Boltzmann equation in r2SCAN+U predicts that olivine FePO4 (Pnma) has a coherence fraction κ$_{C}$/κ$_{L}$ at 300 K (r2SCAN+U, BTE) of 3.54 % and a mean relative phonon linewidth at 300 K (r2SCAN+U) of 1.7 %. PBEsol gives orthorhombic PdGe a logarithmic average phonon frequency ω$_{log}$ of 13.0 meV and a λ⟨ω²⟩ of 72 meV². r2SCAN gives ZnC2O4 (P21/c) a modulus of rigidity (G) of 35 GPa and a modulus of elasticity in tension of 87 GPa. r2SCAN predicts that BaZr(PO4)2 (P-3m1) has a highest zone-centre vibrational wavenumber excluding the longitudinal-optical (LO) shift of 1210 cm-1 and a bulk modulus B under hydrostatic conditions of 65 GPa. r2SCAN, at 300 K with vibrations predicts that Ni$_{15}$PtGe$_{4}$ (P4/mmm) has a r2SCAN volume at 300 K including vibrational effects of 11.36 Å^3/atom. r2SCAN predicts that CuZnW$_{2}$O$_{8}$ (P$\bar{1}$) has a cell volume per atom of 11.0 Å^3/atom. HSE06 predicts that monazite-type BiPO$_{4}$ (P2$_{1}$/c) has a calculated bandgap of 5.33 eV. Experimentally, BiPO4 (P21/c) has a band gap of 3.92 eV (powder, diffuse reflectance). r2SCAN predicts that Ti3N (P63/mmc) has a calculated bandgap of 0.00 eV. r2SCAN+U predicts that Pr$_{2}$NiZrO$_{6}$ (P2$_{1}$/c) has a modulus of rigidity (G) of 72 GPa and a modulus of elasticity in tension of 188 GPa. r2SCAN gives γ-MoNi$_{3}$ a ΔH$_{f}$ of -0.06 eV per atom. an optimally tuned hybrid with spin-orbit coupling gives Li$_{2}$CuSb (F$\bar{4}$3m) a calculated bandgap of 0.73 eV. r2SCAN gives Ag$_{3}$ZnIn (P2$_{1}$/m) a modulus of rigidity (G) of 27 GPa and a modulus of elasticity in tension of 74 GPa. r2SCANh gives geikielite (MgTiO$_{3}$) a high-frequency dielectric constant of 4.18, a frequency of the lowest-lying optic mode at the zone centre of 230 cm-1 and a max. Gamma-point phonon frequency (incl. LO/TO splitting) of 831 cm-1. r2SCANh predicts that TiO2(B) (C2/m) has a calculated bandgap of 4.12 eV. Measurements on it find a band gap of 3.0 eV (TiO2 (B), n-type). r2SCAN gives La$_{2}$IrO$_{6}$ (P2$_{1}$/c) a ΔH$_{f}$ of -2.48 eV per atom. r2SCAN gives the (100) surface of W (Pm-3n) an E$_{surf}$ of 3.61 J/m^2. When W (Im-3m) is measured, the mean surface energy is 2.9 J/m².